Simulation summary

At the HSE06 level, L12 TaIr₃ shows a mean atomic volume of 14.7 Å³ per atom. Experimentally, TaIr3 (Pm-3m) has a volume of 14.70 Å³/atom (diffraction).

According to HSE12, triclinic SrCaIrAuIn₄ (space group No. 1) (+2% biaxial strain in the (001) plane) has a calculated bandgap energy of 0.00 eV.

At the r²SCAN+D3(BJ) level, orthorhombic C₂H₃P (space group No. 36) (at 3 GPa) shows a lowest zone-center optical phonon frequency (negative if imaginary) of 101.9 cm⁻¹.

According to HSE06, tetragonal YPd₅Al₄ (space group No. 123) (-0.75% uniaxial strain along [100]) (remark: doubtful: differences from other cells or methods may come from unequal k-meshes, smearings or other settings) has a strain energy of 0.137 meV/atom and a uniaxial stress (tension positive) of -0.405 GPa.

According to TPSS, tetragonal Ti₂InGe (space group No. 123) has a mean atomic volume of 16.9 Å³ per atom.

At the TASK level, C6H11NSe5 (space group P1) shows a calculated bandgap energy of 2.07 eV.

At the optB88-vdW level, tetragonal AuNi₂In₂ (space group No. 107) (remark: doubtful: it includes the strain energy of another functional's geometry) shows a formation energy of 0.12 eV/atom.

At the HSE06 level, rhombohedral MgCd₆Se₅Te₂ (space group No. 160) shows a calculated direct band gap of 0.970 eV.

According to r²SCAN, CaRuSi3 (space group Cmmm) has a calculated bandgap energy of 0.00 eV.

According to r²SCAN, CsClF6 (space group R-3m) has a formation energy of -1.30 eV/atom.

According to r²SCAN, CaMg2NiSe4 (space group Fmmm) has a mean atomic volume of 21.0 Å³ per atom.

According to r²SCAN, tetragonal Yb₄Sb₂O (space group No. 139) (on the lattice of Yb4As2O) (remark: 4f levels left out) has a reciprocal of the direction-averaged inverse hole effective mass of 0.260 mₑ and a median photon energy of the optical transitions of 3.844 eV.

According to rSCAN, tetragonal TaRu₅CoAl₅ (space group No. 119) has a near-Fermi-level density of states (DOS, window half-width ≈ 0.4 eV) of 0.522 states/eV per atom.

At the MACE-MPA-0 (machine-learned potential) level, rhombohedral Ag₆SbPSe₆ (space group No. 146) (remark: without LO-TO splitting) shows a highest-frequency Γ mode without LO–TO splitting of 293 cm⁻¹.

According to LDA, trigonal ordered PtS₁.₆Se₀.₄ (space group No. 164) has a calculated direct band gap of 0.725 eV.

At the PBEsol level, orthorhombic barium silicide (+3.6% biaxial strain in the (100) plane, other dimensions held) shows a reciprocal of the direction-averaged inverse hole effective mass of 0.495 mₑ, a strain energy of 17.88 meV/atom and a ⟨σ∥⟩ (tension positive) of 2.619 GPa.

According to PBEsol, monoclinic bismuth orthoniobate (space group No. 15) (+1.5% biaxial strain in the (010) plane) has a mean atomic volume of 13.2 Å³ per atom. In experiments on unstrained BiNbO4 (P-1), the volume is 13.55 Å³/atom (diffraction).

According to HSE06, Mn6GaGe (space group P4/mmm) (+2% biaxial strain in the (100) plane, other dimensions held) has a magnetization M of 1.03 μ_B/atom.

According to r²SCAN, orthorhombic Fe₄Co₃NiB₄ (space group No. 38) has a mean atomic volume of 8.9 Å³ per atom.

At the r²SCAN level, orthorhombic Mg₂VSb₃ (space group No. 63) shows a calculated bandgap energy of 0.00 eV.

According to WC, orthorhombic Mg₂FeO₄ (space group No. 65) (spins up-up-down) has a magnetization M of 0.10 μ_B/atom.

At the r²SCAN level, orthorhombic Hf₂AlSi₂ (space group No. 71) shows a near-Fermi-level density of states (DOS, window half-width ≈ 0.2 eV) of 0.389 states/eV per atom.

According to PBEsol, CrPt5 (space group Cmmm) has a ρ of 19.51 g/cm3, an average distance from each atom to its closest neighbor of 2.697 Å, a lattice parameter a of 3.855 Å, a b lattice parameter of 11.65 Å, a unit-cell parameter c of 3.895 Å and an average Pt-site bond length (12 nearest neighbors) of 2.747 Å.

At the PET-MAD-S 1.6 (machine-learned potential) level, NaZnF3 (space group R3c) shows an elastic stiffness constant C44 of 33.87 GPa, a VRH Poisson's ratio of 0.329, a polycrystalline longitudinal sound velocity of 5.455 km s⁻¹, a transverse elastic wave velocity in the polycrystal of 2.756 km s⁻¹ and a θD from the mean sound velocity of 402.7 K.

According to r²SCAN, hexagonal SrAuAs (space group No. 187) (remark: doubtful: the average over energy may be far from the value at the Fermi level itself, and can even change the other way) has a near-Fermi-level density of states (DOS, window half-width ≈ 0.2 eV) of 0.056 states/eV per atom.

According to HSE06, triclinic ordered Hf₀.₅Ti₀.₅MoO₅ (space group No. 2) (+2.4% uniaxial strain along [001]) has an electron effective mass m* of 0.97 mₑ.

At the MS1 level, rhombohedral Cr₃Mo₃Ge₂ (space group No. 155) shows a near-Fermi-level density of states (DOS, window half-width ≈ 0.2 eV) of 0.636 states/eV per atom.

According to PBEsol, trigonal ordered BiIn₀.₅Ga₀.₅CO (space group No. 156) has a mean atomic volume of 15.7 Å³ per atom.

At the r²SCAN level, monoclinic V₃SnO₈ (space group No. 3) (+0.75% biaxial strain in the (100) plane) shows a maximum first-shell V–neighbour separation r_max of 2.098 Å and a perpendicular strain ε⊥ along the (100) normal of -0.816 %.

According to PBEsol, orthorhombic Fe₃CoPt₂Ni₂ (space group No. 47) (-1.5% uniaxial strain along [100]) has a mean atomic volume of 12.0 Å³ per atom.

At the r²SCAN level, hexagonal La₂PtAs₂ (space group No. 194) (+1.5% biaxial strain in the (0001) plane) shows a perpendicular strain ε⊥ along the (0001) normal of -1.220 %.

According to PBEsol, trigonal NiPd₃InSb (space group No. 156) has a formation energy of -0.33 eV/atom.